LaSc3O6 (No. 148) was studied in r²SCAN0, where its calculated band-gap energy equals 6.75 eV. Within GGA-PBEsol, Ti6Fe7 (R-3m) is found to have a volume per atom of 12.7 Å³ per atom. CoSnO3 (No. 148) (under uniaxial strain of -1% in the [0001] direction) was studied in LDA, where its net magnetic moment μ equals 0.60 Bohr magnetons per atom. Within MACE-MPA-0 (machine-learned potential), Cr7Si (No. 200) is found to have a bulk modulus K of 243 GPa. C7H6Bi2 (P21) was studied in HSE06+D3, where its calculated direct gap E_g,dir equals 1.867 eV. Within GGA-PBEsol, Fe2NiSn (No. 123) (at the lattice parameters of Ir2NiSn) is found to have a lowest q = 0 optical phonon frequency ν_opt (minus sign if imaginary) of 60.40 1/cm. InGa2Al3N6 (No. 156) was studied in GGA-PBEsol, where its calculated direct gap E_g,dir equals 1.161 eV. YInS2 (No. 166) was studied in GGA-PBEsol, where its bulk modulus K equals 48 GPa. A 2D sheet of GeSb2Te4 (uniaxial ε = +1% along the shortest lattice translation) was studied in MACE-MPA-0 (machine-learned potential), where its E(ε) − E(0) equals 0.410 meV atom⁻¹ and its uniaxial stress (tension positive) equals 0.566 N/m. BaLuP2O8 (No. 164) was studied in MACE-MPA-0 (machine-learned potential), where its bulk modulus K equals 64 GPa. Co3Cu (No. 187) (+0.8% (0001) biaxial strain) was studied in PET-OMat-S (machine-learned potential), where its volume per atom equals 11.2 Å³ per atom. CuScSe2 (No. 156) was studied in r²SCAN, where its Debye temperature from elastic constants equals 296.4 K. wurtzite ZnTe (No. 186) (under uniaxial strain of +1% in the [11-20] direction) was studied in HSE12s, where its calculated direct gap E_g,dir equals 2.280 eV and its direction-averaged hole mass m_h (harmonic mean) equals 0.329 m₀. In the lab, ZnTe (P63mc) shows a band gap of 2.3 eV (nanostructure, micro-photoluminescence of single nanowires at room temperature). In the lab, unstrained ZnTe (zinc blende, F-43m) shows a hole mass of 0.6 m_e (single value). Within r²SCAN, SrBiFeNbO6 (No. 146) (-0.75% (0001) biaxial strain) is found to have a lattice parameter along the a axis of 5.728 Å, a c-axis lattice parameter of 13.79 Å, a ρ_calc of 6.883 g/cm³, a mean nearest-neighbor separation of 2.058 Å, a shortest center-to-vertex distance in the O coordination polyhedron of 1.899 Å and a largest O–ligand distance in the first coordination shell of 2.179 Å. MnRu8Pt2Pd (No. 38) was studied in r²SCAN (remark: not the ground state), where its volume per atom equals 13.9 Å³ per atom. Within MS0, hexagonal ZrO is found to have an E_form of -2.85 eV/atom.